| Compound | Space group | Functional | Volume [Å3/atom] | measured |
|---|---|---|---|---|
| Ir4CuAl2Ga | Fmm2 | r²SCAN | 13.4 | - |
| wurtzite CdO | P63mc | HSE | 16.3 | CdO (Fm-3m): volume = 12.95 Å³/atom (diffraction) |
| CsRb2TcO4 | I-42m | HSE | 22.2 | - |
| CuPd2CoFe4 | P4/mmm | GGA-PBEsol | 12.2 | - |